Formula, Space group, Case, measured, Method, Remark, Result
Al4RhF15, #167, (01-12) surface, -, DFT (r2SCAN), -, E_surf 1.19 J/m2
KGaAs4, #62, -, -, hybrid DFT (HSE06), -, calculated Eg (direct) 0.87 eV; calculated E_gap with SO coupling 0.84 eV
KTi3Sb4Te, #191, -, -, r2SCAN+rVV10, -, formation energy per atom -0.52 eV per atom
TmCuO2, #194, Ca_Tm center, -, "r2SCAN, against HSE06's band edges", 4f levels left out, acceptor CTL w.r.t. VBM 0.56 eV; depth of the defect's deepest level from the nearer band edge 0.56 eV
Hf5W3O19, P-1, -, -, DFT (r2SCAN), -, volume 14.1 A^3/atom
Ca2Sc2O5, #166, -, -, r2SCAN+rVV10, -, volume 12.4 A^3/atom
Au4HgSb12, Im-3, (310) surface, -, DFT (r2SCAN), -, vacuum work function 4.66 eV
YCuO2, #62, spin-paired calculation, -, r2SCAN+U, -, theoretical density 5.31 g/cm³
Ca4V2O9, P-1, (02-1) surface, -, r2SCAN+U, -, E_surf 0.68 J/m2
Pt2Nb14N13, #156, -, -, DFT (r2SCAN), -, volume 11.6 A^3/atom
Lu4Al2O9 (LuAM), #14, -, -, DFT (r2SCAN), -, formation energy per atom -3.66 eV per atom
ordered Hf0.5Zr0.5Br4, #3, -, -, DFT (r2SCAN), -, G 4 GPa; elastic modulus 11 GPa
Na2Cu(SO4)2, #12, -, -, r2SCAN+U, -, calculated band-gap energy 2.31 eV
Tl2Ge6S7, #8, -, -, vdW-DF3-opt2, -, magnetic moment per atom 0.00 μB per atom
SrHg3Ru4O12, #12, -, -, DFT (r2SCAN), -, incompressibility 87 GPa
Sr6Bi2Se3, #12, -, -, DFT (r2SCAN), -, magnetic moment per atom 0.00 μB per atom
NiAu2Pb6, #189, -, -, DFT (r2SCAN), -, magnetic moment per atom 0.00 μB per atom
Co3ZnSn2, #187, -, -, DFT (r2SCAN), -, formation energy per atom 0.05 eV per atom
Sc2Fe3Co, #194, (0001) surface, -, DFT (r2SCAN), -, E_surf 2.19 J/m2
SnTe (tin telluride), #62, -, SnTe (Fm-3m): volume 31.45 Å³/atom (diffraction), r2SCAN+rVV10, -, volume 32.4 A^3/atom
CsNdTe2, #166, -, -, r2SCAN+rVV10, -, formation energy per atom -1.69 eV per atom
Rh2CuGa4, #166, -, -, DFT (r2SCAN), -, volume 14.7 A^3/atom
CsLaCo2Ni2Ge4, #115, -, -, DFT (r2SCAN), -, formation energy per atom -0.34 eV per atom
MgFeO2, #51, "neutral V_Fe center, Fe-rich chemical potentials", -, r2SCAN+U, -, formation energy E_f 0.75 eV
ordered Ta0.5Nb1.5O3, #148, -, -, DFT (r2SCAN), -, magnetic moment per atom 0.00 μB per atom
MnPt2O6, Pnnm, -, -, r2SCAN+U, -, maximum local magnetic moment 2.72 μB; magnetization 0.38 T; E(lowest non-FM order) − E(FM) 6 meV per magnetic atom
CdGaAlGeP4, #82, -, -, DFT (r2SCAN), -, magnetic moment per atom 0.00 μB per atom
Mn3VON3, #160, elements: metals, -, DFT (r2SCAN), -, energy cost of the most favourable interchange of two atoms of different species 0.93 eV
IrPtZn2, #123, -, -, DFT (r2SCAN), -, magnetic moment per atom 0.00 μB per atom
Ni5Pd3, #166, -, -, DFT (r2SCAN), -, maximum local magnetic moment 0.92 μB; magnetization 0.57 T; spin polarization ratio at the Fermi energy (absolute value) 70 %; E(lowest non-FM order) − E(FM) 12 meV per magnetic atom
Ti3Ni, #223, -, -, DFT (r2SCAN), -, volume 14.9 A^3/atom
CaC2-III, C2/m, -, "density 2.17 g/cm³ (III, X-ray density)", DFT (r2SCAN), -, theoretical density 2.20 g/cm³; signed distance to the hull of all other phases (positive above) 90 meV per atom; atomisation energy per atom 5.91 eV per atom